ScAl2N3 (Cmc21) | r²SCAN | calculated band gap: 3.08 eV
monoclinic CsC$_2$O$_2$ (C2/m) | GGA-PBEsol | lattice constant a: 11.17 Å | lattice constant b: 7.005 Å | lattice constant c: 4.769 Å | density: 3.365 g/cm³ | mean distance to the nearest neighbour: 1.611 Å | β of the conventional cell: 91.04 ° [experiment: a = 11.177, b = 7.045, c = 4.742 Å (295 K, X-ray powder diffraction, on the paper's own axes)]
cubic Ta$_3$W (Fm$\bar{3}$m), in the V$_3$W lattice | r²SCAN | mean distance to the nearest neighbour: 2.622 Å | mean distance from the Ta site to its 8 nearest neighbours: 2.622 Å
cubic Ti$_2$WZn (Fm$\bar{3}$m) | r²SCAN | density: 9.213 g/cm³ | mean distance to the nearest neighbour: 2.723 Å | lattice constant a: 6.289 Å | mean distance from the W site to its 12 nearest neighbours: 2.864 Å
tetragonal LiH$_4$WNS$_4$ (I$\bar{4}$) | optPBE-vdW | volume: 17.6 Å³ per atom
rhombohedral NaAg$_2$YCl$_6$ (R$\bar{3}$) | GW (G0W0 from HSE06) | calculated smallest direct gap: 5.905 eV
monoclinic Cs$_2$Be$_2$Br$_5$Cl (Cm) | GGA-PBEsol | mean electron effective mass: 0.35 electron masses
common salt | rev-vdW-DF2 | volume: 22.2 Å³ per atom [experiment: volume = 21.99 Å³/atom (293 K, diffraction)]
rhombohedral MgPt$_3$Se$_8$ (R$\bar{3}$m) | GGA-PBEsol (remark: doubtful: it includes the strain energy of another functional's geometry) | formation energy: -0.37 eV per atom
monoclinic NiAu$_2$F$_8$ (C2/m) | rVV10 | largest spin moment on one atom: 1.638 μB
tetragonal Ba$_3$In$_2$O$_6$ (I4/mmm), under +1.5% shear between [110] and [001] | PET-MAD-S 1.6 (machine-learned potential) | energy relative to the unstrained cell: 0.526 meV/atom | shear stress: 0.648 GPa
monoclinic La$_2$H$_2$Te$_2$SeS (Pm) | GGA-PBEsol (remark: doubtful: the cell and its end members may not have kept one structure) | energy of mixing from LaHTeSe and LaHTeS in the Pm structure: 16.74 meV/atom
cubic ScWF$_6$ (Fm$\bar{3}$m) | HSE (remark: doubtful: the result may have an error that comes from the set-up or the analysis; without LO-TO splitting) | highest zone-center phonon frequency: 504 cm⁻¹
TaZn3 (P-6m2), on the lattice of TaAu3 | DFT-LDA | calculated band gap: 0.00 eV
Y3AgGa2 (P4/mmm) | r2SCAN+D3(BJ) | calculated band gap: 0.00 eV
tetragonal Sr$_2$MgBN$_3$ (P4/mmm) | GGA-PBEsol | bulk modulus: 79 GPa
TiSi2-type RuAl$_2$, (100) plane strained biaxially by +0.5% | GGA-PBEsol | volume: 13.8 Å³ per atom
monoclinic Cd$_3$Zn$_3$S$_2$Te$_4$ (Cm), (001) plane strained biaxially by +0.5% | HSE | lattice constant a: 22.67 Å | lattice constant b: 4.336 Å | lattice constant c: 7.065 Å | density: 5.298 g/cm³ | mean distance to the nearest neighbour: 2.555 Å | shortest distance from S to its first shell of neighbours: 2.381 Å
tetragonal TiNiSi$_4$ (P4/mmm), (100) plane strained biaxially by -1.6% | GGA-PBEsol | density of states within about 0.2 eV of the Fermi level: 0.352 states/eV per atom | Drude plasma energy (mean over directions): 4.112 eV | resistivity times mean free path, ρλ (mean over directions): 15.50 10⁻¹⁶ Ω m² | energy relative to the unstrained cell: 6.609 meV/atom | mean in-plane stress, positive in tension: -4.608 GPa
monoclinic SnPbC$_3$Si$_3$ (Pm) | MACE-MPA-0 (machine-learned potential) | highest zone-centre vibration of the computed cell: 792.0 cm⁻¹
tetragonal Cd$_4$MgS$_5$ (I$\bar{4}$m2) | r²SCAN | lowest optical phonon at the zone centre (negative if imaginary): 43.16 cm⁻¹ | mean electronic relative permittivity: 5.073 | long-wavelength refractive index (mean over directions): 2.252
TaNi (P4/nmm) | MS-PBEl | density of states within about 0.2 eV of the Fermi level: 0.543 states/eV per atom | mean Fermi velocity: 4.524 10⁵ m/s
hexagonal Mg$_5$HgO$_6$ (P$\bar{6}$m2) | TASK | median energy of the optical transitions: 8.082 eV
orthorhombic gallium(III) arsenate (Cmmm), in the AlAsO$_4$ lattice | r²SCAN | lowest optical phonon at the zone centre (negative if imaginary): 101.0 cm⁻¹ | mean electronic relative permittivity: 3.938 | long-wavelength refractive index (mean over directions): 1.984
tetragonal Ta$_2$Ru (I4/mmm) | PET-MAD-S 1.6 (machine-learned potential) | formation energy: -0.32 eV per atom
tetragonal MgInZr$_8$Ag$_2$ (I4/mmm), in the MgInZr$_8$Cu$_2$ lattice | r²SCAN | mean distance to the nearest neighbour: 3.038 Å | mean distance from the Ag site to its 12 nearest neighbours: 3.039 Å
CaTeF6 (C2/m) | HSE | calculated band gap: 5.75 eV
zinc-blende indium mononitride, (110) plane strained biaxially by -3% | SevenNet-l3i5 (machine-learned potential) | lowest optical phonon at the zone centre (negative if imaginary): 440.0 cm⁻¹
Mg4LaY (F-43m), -4.5% biaxial strain in the (110) plane | vdW-DF-C09 | lowest optical phonon at the zone centre (negative if imaginary): 78.27 cm⁻¹
cubic BaCd$_4$La (F$\bar{4}$3m) | AM05 | volume: 26.9 Å³ per atom
rhombohedral AlVCl$_6$ (R$\bar{3}$) | r²SCAN | net magnetic moment: 0.25 μB per atom
L10 MnNi | r²SCAN | density: 7.871 g/cm³ | mean distance to the nearest neighbour: 2.542 Å | lattice constant a: 2.631 Å | lattice constant c: 3.464 Å | mean distance from the Ni site to its 12 nearest neighbours: 2.571 Å [experiment: a = 2.61, c = 3.49 Å (diffraction)]